Calculations on zinc-blende GaAs [F-43m, #216] (+3.6% uniaxial deformation along [111]) with GFN1-xTB (tight binding) (remark: without LO-TO splitting) yield an ω_max(Γ) of 211 cm^-1. In the lab, unstrained GaAs (F-43m) shows a highest zone-centre phonon of 268.2 cm⁻¹ (far-infrared ellipsometry).

Calculations on Cs3Au2Br [Immm] with PET-OMat-S (machine-learned potential) yield a lowest ω_opt(Γ) (< 0 if imaginary) of 25.71 cm^-1.

With PBEsol, we obtain for KGeH3 [R3m, #160] an enthalpy of formation of -0.12 eV atom⁻¹.

With r2SCAN, we obtain for TaMoC2 [P-6, #174] (using the TaNbC2 cell parameters) a N(E) within ~0.4 eV of EF of 0.373 states/eV per atom.

With HISS, we obtain for Ti2TaC3 [Immm, #71] a calculated bandgap of 0.00 eV.

Calculations on I2BrF [C2/m, #12] with PBEsol+D3 (remark: doubtful: it relaxed to a cell whose proportions differ from the given one's by over 8%) yield an atomic volume of 28.5 Å^3/atom.

With optPBE-vdW, we obtain for CoMoN2 [P63/mmc, #194] a N(E) within ~0.2 eV of EF of 0.682 states/eV per atom, an electron spin polarization in an energy window around EF of -72.05 % and a largest local magnetic moment (spin contribution) of 2.344 μB.

With HSE06+D3(BJ), we obtain for TaWS2Se2 [P3m1] an atomic volume of 18.6 Å^3/atom.